[HSE06] Ga3AlN4 [R3m, no. 160], uniaxial [11-20] strain of +1.6%: V/N = 11.2 Å3/atom
[PET-MAD-S 1.6 (machine-learned potential)] SrCu [R-3m, no. 166]: V/N = 31.3 Å3/atom
[PET-OMat-S (machine-learned potential)] Sc2MoAl5 [I4mm, no. 107]: V/N = 17.3 Å3/atom
[MN15-L] LiSi [P3m1]: electronic density of states near the Fermi level (within about 0.2 eV) = 0.054 states/eV per atom
[r²SCAN] V3Mo5 [P4/mmm], -0.5% biaxial strain in the (001) plane: V/N = 14.5 Å3/atom
[BLYP] KBrF2 [P63/mmc, no. 194]: hole eff. mass (directional harmonic avg.) = 2.610 m_e, VRH shear modulus G = 3.46 GPa, VRH-averaged elastic modulus E = 9.75 GPa, stiffness matrix element C11 = 23.18 GPa, stiffness matrix element C12 = 11.20 GPa
[HSE06] rock-salt magnesium oxide, uniaxial [111] strain of +1.5%: V/N = 9.4 Å3/atom [experiment: unstrained MgO (Fm-3m): volume = 9.34 Å³/atom (296 K, diffraction)]
[PET-OMAD-S (machine-learned potential)] Sc3GeSe2 [Immm, no. 71]: V/N = 19.9 Å3/atom
[PBEsol] CdGaAlSTe2Se [P1, no. 1]: electron effective mass = 0.18 m_e
[rev-vdW-DF2] Mo8FeW [P-1, no. 2] (remark: not the ground state): electronic density of states near the Fermi level (within about 0.2 eV) = 0.714 states/eV per atom, degree of spin polarisation around EF = 9.88 %, largest atomic spin magnetic moment = 2.290 Bohr magnetons
[PET-OMAD-S (machine-learned potential)] RuPt2 [P-3m1, no. 164]: stiffness matrix element C44 = 102.7 GPa, Hill-averaged Poisson ratio = 0.326, polycrystalline longitudinal elastic wave velocity vl = 4.784 km/s, transverse elastic wave velocity in the polycrystal = 2.429 km/s, ΘD (elastic) = 333.0 K
[r²SCAN] cadmium oxide [Cmc21, no. 36]: bulk modulus B = 102 GPa [experiment: CdO (monteponite, Fm-3m): bulk modulus = 148 GPa (298 K, isothermal, K' fixed at 4)]
[PBEsol] InAl5P4As2 [P3m1]: V/N = 22.0 Å3/atom
[PET-OMat-S (machine-learned potential)] MgZn6Se7 [R3m, no. 160]: V/N = 24.1 Å3/atom
[r²SCAN] 21R-silicon carbide [R3m, no. 160], uniaxial [1-100] strain of +2.4%: mean transverse normal strain = -0.309 %
[PBEsol] In2SeBrCl3 [Fmm2, no. 42]: calculated band gap = 1.05 eV
[GW (G0W0 from HSE06)] In2GaAlP4 [Cm], -2.4% biaxial strain in the (100) plane: calculated Eg (direct) = 2.155 eV
[PBEsol] B20 nickel monosilicide [P213, no. 198], +2.4% strain along the [111] axis, no transverse cell relaxation (remark: without LO-TO splitting): highest optical phonon frequency at Γ = 369 cm⁻¹ [experiment: NiSi (Pnma): highest zone-centre phonon = 398 cm⁻¹ (film, Raman scattering at room temperature)]
[r²SCAN] cubic Laves phase NbCo2, uniaxial [111] strain of +2%: V/N = 12.5 Å3/atom [experiment: unstrained NbCo2 (Fd-3m): volume = 12.95 Å³/atom (diffraction)]
[PBEsol] La3MoO6 [R-3, no. 148] (remark: not the ground state): V/N = 15.7 Å3/atom
[r²SCAN] magnesium nitride [R-3c, no. 167], uniaxial [0001] strain of +0.5%: ΔE vs. the undeformed cell = 0.157 meV atom⁻¹, tension-positive uniaxial stress = 0.960 GPa
[PBEsol] Si3Ge3N8 [R-3m, no. 166], at the lattice parameters of Zr3Si3N8 (remark: without LO-TO splitting): highest optical phonon frequency at Γ = 704 cm⁻¹
[OFR2] TaAu3Zn2 [P4/mmm, no. 123]: electronic density of states near the Fermi level (within about 0.2 eV) = 0.344 states/eV per atom
[r²SCAN] LaAuO2 [R-3m, no. 166], (0001)-plane biaxial strain: +0.5%: softest optical mode frequency at q = 0 (negative if unstable) = 81.67 cm⁻¹
[PBEsol] NaAlMo2O8 [P-3m1] (remark: doubtful): hole eff. mass (directional harmonic avg.) = 2.420 m_e
[DD-r2SCANH+SOC] CsMgTlF4 [I4mm, no. 107]: calculated band gap = 7.02 eV
[r²SCAN] KIBr2 [P63/mmc, no. 194]: hole eff. mass (directional harmonic avg.) = 2.000 m_e
[PBEsol] lutetium hafnate pyrochlore: average ε∞ = 4.708, long-wavelength refractive index n∞ averaged over polarisation directions = 2.170, birefringence n∥ − n⊥ relative to the optic axis = 0.000
[HSE06] Hf3TaN [Pm-3m, no. 221]: calculated band gap = 0.00 eV
[PBEsol] TiNb5 [C2/m, no. 12]: bulk modulus B = 169 GPa
[LDA] Cu3Ge [Pm-3m]: ΔHf = 0.01 eV/atom
[r²SCAN] orthorhombic lanthanum lutetium oxide, (001)-plane biaxial strain: +2%: V/N = 15.0 Å3/atom